{"compound": "Ag2GeSeS2", "space_group": "Cmc21", "method": "r2SCAN meta-GGA", "formation energy [eV atom⁻¹]": -0.28}
{"compound": "Ca3Mg3In3Si3SbAs2", "space_group": "P31m", "method": "r2SCANh", "formation energy [eV atom⁻¹]": -0.64}
{"compound": "Cs2Ba5Nb6O21", "space_group": "R-3m", "method": "r2SCAN meta-GGA", "formation energy [eV atom⁻¹]": -3.04}
{"compound": "Be2SiO4", "space_group": "R-3", "method": "HSE06 hybrid DFT", "formation energy [eV atom⁻¹]": -2.90, "expt.": "formation enthalpy -2145.6 kJ/mol, or -3.1768 eV/atom (phenakite, 298.15 K)"}
{"compound": "Ba3Ge2Si2Se", "space_group": "I4cm", "method": "r2SCAN meta-GGA", "formation energy [eV atom⁻¹]": -1.02}
{"compound": "MoFe6Sb4", "space_group": "I4mm", "method": "r2SCAN meta-GGA", "formation energy [eV atom⁻¹]": 0.22}
{"compound": "In2Sn2Te3", "space_group": "R-3m", "method": "r2SCAN+rVV10", "formation energy [eV atom⁻¹]": -0.28}
{"compound": "PbLu2S4", "space_group": "Fd-3m", "method": "r2SCAN+rVV10", "formation energy [eV atom⁻¹]": -1.81}
{"compound": "Ba2CeN2", "space_group": "C2/m", "method": "r2SCAN+rVV10", "formation energy [eV atom⁻¹]": -1.05}
{"compound": "AlNbMoO6", "space_group": "Cmmm", "method": "r2SCAN+rVV10", "formation energy [eV atom⁻¹]": -2.75}
{"compound": "Li4Mg2GeSi3Te4Se8", "space_group": "P1", "method": "r2SCANh", "formation energy [eV atom⁻¹]": -0.85}
{"compound": "rhenium tetraboride (ReB4)", "space_group": "P63/mmc", "method": "r2SCAN meta-GGA", "formation energy [eV atom⁻¹]": -0.20}
{"compound": "CsPa3O2N4", "space_group": "P4/mmm", "method": "r2SCAN+rVV10", "formation energy [eV atom⁻¹]": -2.22}
{"compound": "nickel pyrovanadate (Ni2V2O7)", "space_group": "P21/c", "method": "r2SCAN+U", "formation energy [eV atom⁻¹]": -1.99}
{"compound": "chalcopyrite TlCuS2", "method": "HSE06 hybrid DFT", "formation energy [eV atom⁻¹]": -0.31, "expt.": "formation enthalpy -98.61 kJ/mol (298 K, EMF with liquid electrolyte)"}
{"compound": "BaCaHf2O6", "space_group": "R3", "method": "HSE06 hybrid DFT", "formation energy [eV atom⁻¹]": -3.42}
{"compound": "ScNiAs", "space_group": "F-43m", "method": "r2SCAN meta-GGA", "formation energy [eV atom⁻¹]": -1.08}
{"compound": "Ni4Zn2Si6H", "space_group": "Cmm2", "system": "NM calculation", "method": "r2SCAN meta-GGA", "formation energy [eV atom⁻¹]": -0.21}
{"compound": "TaReO6", "space_group": "P21", "method": "BEEF-vdW", "formation energy [eV atom⁻¹]": -2.10}
{"compound": "Cu5Al25TeS39", "space_group": "P1", "method": "r2SCAN+rVV10", "formation energy [eV atom⁻¹]": -1.14}
{"compound": "TaW2Si6", "space_group": "C222", "method": "r2SCAN+rVV10", "formation energy [eV atom⁻¹]": -0.33}
{"compound": "mullite-type Bi2Ga4O9", "method": "r2SCAN+rVV10", "formation energy [eV atom⁻¹]": -1.90}
{"compound": "Pt2Ti9N8", "space_group": "I4/mmm", "method": "r2SCAN meta-GGA", "formation energy [eV atom⁻¹]": -1.71}
{"compound": "TeO3", "space_group": "P42/nmc", "method": "r2SCAN meta-GGA", "formation energy [eV atom⁻¹]": -0.93, "expt.": "TeO3 (R-3c): formation enthalpy -83.6 kcal/mol, or -0.906 eV/atom"}
{"compound": "La7SnTa7MoO32", "space_group": "P1", "method": "r2SCANh", "formation energy [eV atom⁻¹]": -3.30}
{"compound": "In9Sn7PTe15", "space_group": "R-3m", "method": "r2SCAN+rVV10", "formation energy [eV atom⁻¹]": -0.30}
{"compound": "Zn6In5GaAs6Te6", "space_group": "Pmm2", "method": "r2SCAN+rVV10", "formation energy [eV atom⁻¹]": -0.44}
{"compound": "TlCuZn14S16", "space_group": "I-42m", "method": "r2SCANh", "formation energy [eV atom⁻¹]": -0.92}
{"compound": "NaV4S8", "space_group": "Cm", "method": "r2SCAN meta-GGA", "formation energy [eV atom⁻¹]": -1.14}
{"compound": "Cu2PtSiSe4", "space_group": "I-42m", "method": "HSE06 hybrid DFT", "formation energy [eV atom⁻¹]": -0.28}
{"compound": "NaAlThO4", "space_group": "Pnma", "method": "HSE06 hybrid DFT", "formation energy [eV atom⁻¹]": -3.14}
{"compound": "Li3In3GeTe4Se4", "space_group": "P-4", "method": "r2SCAN+rVV10", "formation energy [eV atom⁻¹]": -0.72}